[rev-vdW-DF2] SO2 (Aea2, orthorhombic), -2% axial strain in the [010] direction: mean atomic volume = 17.1 Å³ per atom; vs experiment: unstrained SO2 (Aea2): volume 18.45 Å³/atom (143 K, diffraction)
[DFT (PBEsol)] CaMn2P2 (I4/mmm, tetragonal), in the ferromagnetic phase: mean atomic volume = 14.4 Å³ per atom
[GFN1-xTB (tight binding)] BAl4P4As (I-4, tetragonal): mean atomic volume = 19.2 Å³ per atom
[PET-MAD-S 1.6 (machine-learned potential)] CuAu3Ag2In4Sn2 (Amm2, orthorhombic): mean atomic volume = 22.3 Å³ per atom
[DFT (PBEsol)] Ni2AgAl4 (R-3m): mean atomic volume = 15.7 Å³ per atom
[PET-OMat-S (machine-learned potential)] TaNb2Co2Al7 (Cm, monoclinic), -1.5% axial strain in the [010] direction: mean atomic volume = 15.0 Å³ per atom
[r2SCAN meta-GGA] Ba2Ru3O8 (C2/m, monoclinic), biaxial ε∥ = -3.6%, (001) plane: mean atomic volume = 14.3 Å³ per atom
[PET-OMat-S+D3(BJ) (machine-learned potential)] SiI3 (R-3, rhombohedral): mean atomic volume = 40.6 Å³ per atom; vs experiment: volume 40.90 Å³/atom (173 K, diffraction)